Simulation summary

[HSEsol] BeZn2Te3 [P3m1, no. 156], P = 0.5 GPa: lowest optical phonon at the zone centre (negative if imaginary) = 41.15 cm⁻¹
[DD-RSH-CAM] RbYS2 [R3m, no. 160]: calculated band gap = 4.12 eV; vs measured: RbYS2 (R-3m): band gap = 4.04 eV (doped, band edge in photoluminescence excitation)
[HSE06] Y6Cu2AlIn3 [I4mm]: formation energy = -0.48 eV per atom
[GGA-PBEsol] Mg3BeN2O [P4/mmm, no. 123]: electron effective mass = 0.24 electron masses